Crystal & Symmetry & System & experiment & Theory & Remark & Result \\
\hline
TiNbN2 & P4/mmm & +1.6% uniaxial strain along [001] & - & DFT (PBEsol) & doubtful: the k-mesh, or the interpolation on it, may be too coarse & density of electronic states g(E) within roughly 0.2 eV on either side of the Fermi level 0.470 states/eV per atom; average v$_F$ 7.538 10⁵ m/s \\
Ru$_5$Co$_3$Ni$_2$ & Cmmm & - & - & revPBE & - & calculated bandgap 0.0 eV \\
Mo$_4$S$_5$SeTe$_2$ & P3m1 & - & - & PBE+D3(BJ) & - & a-axis length 3.248 Å; unit-cell parameter c 24.98 Å; crystal density 6.389 g/cc; average nearest-neighbor distance 2.468 Å; d$_{min}$(Se–first shell) 2.528 Å; distance from Se to its farthest first-shell neighbor 2.528 Å \\
Ba$_2$ZrTiO$_6$ & P4/mmm & -3% biaxial strain in the (110) plane & - & DFT (PBE) & - & out-of-plane strain normal to (110) 2.099 % \\
monoclinic lithium metavanadate & - & +3% uniaxial strain along [001] & - & PET-MAD-S 1.6 (machine-learned potential) & - & strain energy E$_s$ 2.537 meV/atom; uniaxial tensile stress (negative in compression) 2.413 GPa \\
Si5Ge2CSn2 & Imm2 & - & - & DFT (PBE) & - & density of states at the Fermi level 0.124 states/eV per atom \\
NbSSe & P6$_3$mc & on the lattice of MoSSe & - & PBE+D3(BJ) & - & C$_{33}$ 90.80 GPa; C$_{44}$ 3.13 GPa; Poisson's ratio (Voigt–Reuss–Hill average) 0.353 \\
AsCl3 & R-3 & at 1 GPa & - & r²SCAN+D3(BJ) & doubtful & average electron effective mass 1.52 m₀ \\
Ga$_4$Al$_3$As$_7$ & Cm & Cm order with 52% unlike pairs & - & DFT (PBE) & - & atomic volume 24 Å3/atom \\
LiPZr$_2$O$_6$ & P4/mmm & - & - & mBJ & - & calculated bandgap 0.6 eV \\
BiSbSe$_2$Te & - & two-dimensional crystal, +0.75% biaxial strain in its plane & - & DFT (PBEsol) & - & conduction band minimum below the vacuum level 4.9 eV \\
caesium lead iodide (CsPbI$_3$) & Pm$\bar{3}$m & on the lattice of CsPbBr3 & - & DFT (PBEsol) & - & calculated minimum direct energy gap 0.399 eV \\
Fe2CoNiB2 & Pma2 & +0.5% biaxial strain in the (001) plane & - & DFT (PBEsol) & - & magnetization M 0.7 μB per atom \\
CdSc$_2$Te$_4$ & I$\bar{4}$ & -4.5% uniaxial strain along [001] & - & PET-OMat-S (machine-learned potential) & - & atomic volume 38 Å3/atom \\
ordered NiGe$_{0.5}$Si$_{0.5}$ & Pmn2$_1$ & -1% uniaxial strain along [100] & - & r2SCAN meta-GGA & - & density of electronic states g(E) within roughly 0.2 eV on either side of the Fermi level 0.265 states/eV per atom \\
palladium monosilicide (PdSi) & Pmmn & - & PdSi (Pnma): volume = 14.51 Å³/atom (diffraction) & PET-OMat-S (machine-learned potential) & - & atomic volume 14 Å3/atom \\
CoZrN$_2$Cl & F222 & - & - & DFT (PBEsol) & - & atomic volume 15 Å3/atom \\
wurtzite Si$_{0.5}$Ge$_{0.5}$ & P6$_3$mc & -2.4% biaxial strain in the (11-20) plane & - & DFT-LDA & - & strain energy E$_s$ 14.71 meV/atom; mean biaxial stress (tension positive) -4.681 GPa \\
Sc & Fm-3m & - & Sc (P63/mmc): transverse speed of sound = 3.07 km/s (polycrystal, transducer transit time); Sc (hcp, P63/mmc): Debye temperature = 360 K & DFT (PBE) & - & transverse sound velocity v$_t$ of the polycrystalline aggregate 2.679 km/s; Debye temperature from elastic constants 306.6 K \\
CoCuSnBi & P3m1 & - & - & DFT (PBE) & - & crystal density 9.672 g/cc; average nearest-neighbor distance 2.591 Å; a-axis length 4.132 Å; unit-cell parameter c 5.227 Å; ⟨d$_{NN}$⟩ (Co site, 8-fold coordination) 2.650 Å \\
lanthanum lutetium oxide (LaLuO$_3$) & P3m1 & +1.6% uniaxial strain along [0001], other dimensions held & - & DFT (PBE) & without LO-TO splitting & highest phonon wavenumber at q = 0 (without LO–TO splitting) 505 cm-1 \\
ordered Sn$_{0.5}$Ge$_{0.5}$Se & Pmn2$_1$ & -0.75% biaxial strain in the (010) plane & - & rev-vdW-DF2 & - & a-axis length 4.003 Å; lattice parameter b 11.32 Å; unit-cell parameter c 4.419 Å; crystal density 5.794 g/cc; average nearest-neighbor distance 2.690 Å; d$_{min}$(Sn–first shell) 2.793 Å \\
zinc metasilicate (ZnSiO$_3$) & Cm & - & - & rigid-ion Morse (force field) & without LO-TO splitting & highest phonon wavenumber at q = 0 (without LO–TO splitting) 961 cm-1 \\
InGa$_2$N$_3$ & Cm & +2% biaxial strain in the (100) plane, other dimensions held & - & DFT (PBE) & - & strain energy E$_s$ 11.48 meV/atom; mean biaxial stress (tension positive) 6.819 GPa \\